Benchmark for CdY (Pm-3m)

### Volume
| source | value | notes |
|---|---|---|
| MACE-MPA-0 (machine-learned potential) | 26.43 Å³/atom | calculated |
| r2SCAN meta-GGA | 26.06 Å³/atom | calculated |
| PET-OMat-S (machine-learned potential) | 26.4 Å³/atom | calculated |
| DFT-LDA | 24.08 Å³/atom | calculated |
| PET-OMAD-S (machine-learned potential) | 25.1 Å³/atom | calculated |
| r²SCAN+rVV10 | 25.75 Å³/atom | calculated |
| PET-MAD-S 1.6 (machine-learned potential) | 26.11 Å³/atom | calculated |
| DFT (PBEsol) | 25.09 Å³/atom | calculated |
| optB88-vdW | 26.15 Å³/atom | calculated |
| BLYP | 27.03 Å³/atom | calculated |
| expt. | 25.72 Å³/atom | diffraction |

### Lattice constant a
| source | value | notes |
|---|---|---|
| DFT-LDA | 3.646 Å | calculated |
| DFT (PBEsol) | 3.689 Å | calculated |
| expt. | 3.719 Å | diffraction |